DFT results

| Crystal | Space group | System | Method | Remark | Result | measured |
|---|---|---|---|---|---|---|
| HfWO5 | Pmn21 | -1% uniaxial strain along [001] | PET-OMAD-S (machine-learned potential) | - | volume 14.1 Å³ per atom | - |
| monoclinic chromium(II,III) fluoride | C2/c, no. 15 | - | r2SCAN | - | largest spin moment on one atom 3.037 μB | ordered moment = 3.59 μB (for Cr, the larger of two sites', assigned to Cr²⁺, at 2 K, by neutron diffraction, on a powder) |
| rhombohedral Mn2NiCuSb2 | R3m, no. 160 | +1.6% uniaxial deformation along [0001], cell otherwise fixed | PBEsol | - | magnetic moment 1.43 μB per atom | - |
| monoclinic HfPdSe4 | P2/m, no. 10 | (100) in-plane biaxial strain of +3%, no out-of-plane cell relaxation | rev-vdW-DF2 | - | mean distance to the nearest neighbour 2.604 Å; shortest distance from Hf to its first shell of neighbours 2.676 Å; longest distance from Hf to its first shell of neighbours 2.701 Å | - |
| monoclinic Cd5HgSe3Te3 | Cm, no. 8 | uniaxial [100] strain of +0.5% | r2SCAN | - | volume 32.2 Å³ per atom | - |
| HgZn2Se3 | Immm | - | PET-OMAD-S (machine-learned potential) | - | volume 19.9 Å³ per atom | - |
| orthorhombic Ti2TaVSi4 | Pmmm, no. 47 | uniaxial [010] strain of +0.75% | PBEsol | - | density of states within about 0.2 eV of the Fermi level 0.535 states/eV per atom; energy relative to the unstrained cell 0.427 meV/atom; uniaxial stress, positive in tension 1.099 GPa | - |
| CsCl-type LiAg | Pm-3m | - | r2SCAN | doubtful | mean Fermi velocity 9.528 10⁵ m/s | - |
| Ba2N | R-3m | - | PW91 | - | density of states within about 0.2 eV of the Fermi level 0.625 states/eV per atom; mean Fermi velocity 2.805 10⁵ m/s | - |
| cubic Mn4Ni3Pd | Im-3m, no. 229 | +3% (111) biaxial strain | LDA | - | volume 12.2 Å³ per atom | - |
| monoclinic SrNiSi2O6 | C2/c, no. 15 | - | rigid-ion Morse (force field) | - | lowest optical phonon at the zone centre (negative if imaginary) 84.88 cm⁻¹ | - |
| tetragonal In3GaAl2Sb6 | P-4m2, no. 115 | (001) in-plane biaxial strain of +2%, no out-of-plane cell relaxation | MACE-MPA-0 (machine-learned potential) | - | lowest optical phonon at the zone centre (negative if imaginary) 34.74 cm⁻¹ | - |
| orthorhombic AlBN2 | Amm2, no. 38 | P = 1 GPa | optB88-vdW | doubtful | electron effective mass 0.67 electron masses | - |
| orthorhombic FeMnPtNi | Pmmm, no. 47 | +3% (001) biaxial strain | PBEsol | - | density of states within about 0.4 eV of the Fermi level 0.926 states/eV per atom; largest spin moment on one atom 3.213 μB; energy relative to the unstrained cell 15.81 meV/atom; mean in-plane stress, positive in tension 6.440 GPa | - |
| hexagonal ScFeGe | P-62m, no. 189 | +0.5% (10-10) biaxial strain | PBE | - | lattice constant c 3.988 Å; density 5.955 g/cm³; mean distance to the nearest neighbour 2.586 Å; shortest distance from Ge to its first shell of neighbours 2.469 Å; longest distance from Ge to its first shell of neighbours 2.781 Å; strain normal to the (10-10) plane -0.492 % | unstrained ScFeGe (P-62m): c = 3.895 Å |
| Fe2P-type barium chloride | - | uniaxial [11-20] strain of -1.5% | SevenNet-l3i5+D3(BJ) (machine-learned potential) | without LO-TO splitting | highest zone-center phonon 221 cm⁻¹ | - |
| orthorhombic PbIn2O4 | Ama2, no. 40 | - | PBE | doubtful | hole mass (harmonic mean over directions) 1.948 m_e | - |
| hexagonal CsHgSb | P63/mmc, no. 194 | - | PBEsol | without LO-TO splitting | highest zone-center phonon 134 cm⁻¹ | - |
| 4H-zinc selenide | - | - | PBE | - | calculated smallest direct gap 1.172 eV | ZnSe (F-43m): band gap = 2.6 eV (300 K) |
| rhombohedral PdCoNi6 | R-3m, no. 166 | P = 10 GPa | vdW-DF-C09 | - | density of states within about 0.2 eV of the Fermi level 1.570 states/eV per atom; spin polarisation near the Fermi level -61.76 %; largest spin moment on one atom 1.808 μB | - |
| Mg5S3Se2 | R3m | - | LDA | - | formation energy -1.32 eV per atom | - |
| B1 zirconium nitride | - | (110) in-plane biaxial strain of +4.5%, no out-of-plane cell relaxation | LDA | - | density of states within about 0.2 eV of the Fermi level 0.354 states/eV per atom; mean Fermi velocity 9.482 10⁵ m/s | - |
| fluorite-type tin dioxide | Fm-3m, no. 225 | - | PBEsol | - | volume 11.0 Å³ per atom | SnO2 (P42/mnm): volume = 11.92 Å³/atom (diffraction) |
| A15 Nb3Si | Pm-3n, no. 223 | P = 8 GPa | PBEsol | - | density of states within about 0.2 eV of the Fermi level 1.214 states/eV per atom | - |
| B1 sodium bromide | - | - | optB88-vdW | - | electron effective mass 0.32 electron masses | - |
| MoTe2 | - | sheet | HSE06 | - | electron affinity 3.48 eV | - |
| rhombohedral GeMo2SnTe6 | R3, no. 146 | (0001) in-plane biaxial strain of -1.5%, no out-of-plane cell relaxation | rev-vdW-DF2 | - | magnetic moment 0.41 μB per atom | - |
| β-gallium nitride | - | - | LDA | - | volume 11.2 Å³ per atom | GaN (P63mc): volume = 11.52 Å³/atom (diffraction) |
| β-FeB | Pnma | - | MS2 | - | magnetic moment 0.58 μB per atom | saturation moment per atom = 0.56 μB (extrapolated to 0 K) |
| AgH2AlCO5 | Imma | - | MACE-MPA-0 (machine-learned potential) | - | volume 10.7 Å³ per atom | - |
| tetragonal ZrWN2 | P4/mmm, no. 123 | - | MACE-MPA-0 (machine-learned potential) | - | volume 11.3 Å³ per atom | - |
| rhombohedral Zr2PtNiSn2 | R3m, no. 160 | - | PET-MAD-S 1.6 (machine-learned potential) | - | volume 20.4 Å³ per atom | - |